Formula, Symmetry, Case, Theory, Remark, Result, experiment
KNbO3, Amm2, started as Pm, GGA-PBE, -, relative energy vs. the Pm-3m polymorph -10.47 meV per atom, -
rhombohedral Ga3In2PSb4, R3m, -2% isotropic strain within the (10-10) plane, WC, -, mean atomic volume 29 Å^3/atom, -
trigonal Al3Ga3PAs5, P3m1, in the In3Al3PAs5 lattice, GGA-PBE, doubtful: the gap is so narrow that the bands may be crossed or inverted, theoretical E_g (direct) 0.086 eV, -
tetragonal Zn3SSe2, I-4m2, -, MACE-MPA-0 (machine-learned potential), without LO-TO splitting, ω_max(Γ) 276 cm^-1, -
In3P2Sb, Imm2, -, GGA-PBE, without LO-TO splitting, ω_max(Γ) 301 cm^-1, "In3P2Sb (alloy, F-43m): highest zone-centre phonon = 295 cm⁻¹ (film, room-temperature Raman scattering)"
orthorhombic W2Nb, Fmmm, -, GGA-PBEsol, -, frequency of the lowest Γ-point optical mode (negative values denote imaginary frequencies) 121.3 cm^-1, -
rhombohedral Zn5SSe2Te2, R3m, -, GGA-PBE, -, CBM effective mass 0.08 m₀, -
trigonal LaKH2, P-3m1, -, r²SCAN, -, mean atomic volume 20 Å^3/atom, -